According to OFR2, LaPt3P (space group No. 99) has a volume of 18.1 Å³/atom.
At the MEAM (force field) level, L10 CoPt (space group No. 123) (+1.2% axial strain in the [110] direction) shows a volume of 13.5 Å³/atom. In experiments on unstrained CoPt (P4/mmm), the volume is 13.34 Å³/atom (diffraction).
According to r2SCAN meta-GGA, FrCs4HBr4 (space group No. 87) (-1.5% axial strain in the [100] direction) has a volume of 46.5 Å³/atom.
According to r2SCAN meta-GGA, KAlSeTe (space group No. 24) (+2.4% axial strain in the [010] direction) has a volume of 32.8 Å³/atom.
At the DFT (PBEsol) level, NiPt2Ag3Bi6 (space group No. 148) shows a volume of 23.2 Å³/atom.
At the SevenNet-l3i5 (machine-learned potential) level, Cd2OSe (space group Pnma) shows a volume of 21.5 Å³/atom.
At the r2SCAN meta-GGA level, strontium yttrium oxide (SrY2O4) (space group No. 227) shows a volume of 16.7 Å³/atom. In experiments on SrY2O4 (Pnma), the volume is 14.58 Å³/atom (diffraction).
At the rVV10 level, rhombohedral bismuth telluride (-1.2% axial strain in the [1-100] direction) shows a volume of 36.0 Å³/atom. Experimentally, unstrained Bi2Te3 (R-3m) has a volume of 33.95 Å³/atom (diffraction).